Q: What does DFT-LDA give for Zn5Pb (R32)?
A: The density of states within about 0.2 eV of the Fermi level is 0.272 states/eV per atom.

Task: estimate the r2SCAN meta-GGA result for ordered InP0.5As0.5 (No. 156).
Answer: elastic constant C33 119.5 GPa, elastic constant C44 27.56 GPa, Poisson's ratio (Hill average) 0.285, Vickers hardness (empirical estimate) 4.760 GPa, longitudinal speed of sound in a polycrystal 4.517 km/s and transverse speed of sound in a polycrystal 2.476 km/s

Q: What does DFT (PBEsol) give for TiNb (No. 65)?
A: The lowest optical phonon at the zone centre (negative if imaginary) is 75.31 cm⁻¹.

Q: What does DFT (PBE) give for KMgLaMoO6 (F-43m)?
A: The formation energy is -2.52 eV per atom.

Q: What does PET-OMat-S+D3(BJ) (machine-learned potential) give for Ga2S2Te (I41md) (at 1 GPa)?
A: The lowest optical phonon at the zone centre (negative if imaginary) is 39.25 cm⁻¹.

Q: What does rev-vdW-DF2 give for Y3Al2InN6 (No. 157)?
A: The volume is 15.2 Å³ per atom.

Q: What does MACE-MPA-0 (machine-learned potential) give for ordered WGe0.2Si1.8 (No. 42)?
A: The lowest optical phonon at the zone centre (negative if imaginary) is 97.83 cm⁻¹.

Q: What does DFT (PBE) give for B2 PdTi (Pm-3m)?
A: The volume is 16.0 Å³ per atom.
Experimentally, it has a volume of 16.08 Å³/atom (diffraction).

Task: estimate the BKS (force field) result for stishovite (silica) (No. 136) (at 4 GPa).
Answer: enthalpy relative to the P63/mmc structure -362.4 meV/atom

Task: estimate the HSE06 hybrid DFT result for NaCl-type strontium telluride (+2.4% uniaxial strain along [001], other dimensions held).
Answer: calculated smallest direct gap 2.927 eV
When unstrained SrTe (Fm-3m) is measured, the smallest direct gap is 3.6 eV (optical spectroscopy).

Q: What does PET-OMat-S (machine-learned potential) give for tetrataenite (NiFe) (started as P4/mmm)?
A: The formation energy is -0.06 eV per atom.

Q: What does HSE06@PBE give for SrAgSeF (No. 129)?
A: The calculated band gap is 1.97 eV.

Task: estimate the SevenNet-l3i5 (machine-learned potential) result for MgInAlO4 (No. 160) (+0.5% uniaxial strain along [0001]).
Answer: volume 11.6 Å³ per atom

Task: estimate the DFT (PBE) result for BaPbTi2O6 (No. 99).
Answer: formation energy -2.72 eV per atom

Task: estimate the MACE-MPA-0 (machine-learned potential) result for a sheet of chromium oxybromide (remark: without LO-TO splitting).
Answer: highest zone-center phonon 468 cm⁻¹

Task: estimate the PBE+D3(BJ) result for monoclinic InSe (C2/m).
Answer: lattice constant a 11.85 Å, lattice constant b 4.128 Å, lattice constant c 4.503 Å, density 6.253 g/cm³, mean distance to the nearest neighbour 2.683 Å and β of the conventional cell 110.8 °
As measured, InSe (phase not stated) has a density of 5.55 g/cm³.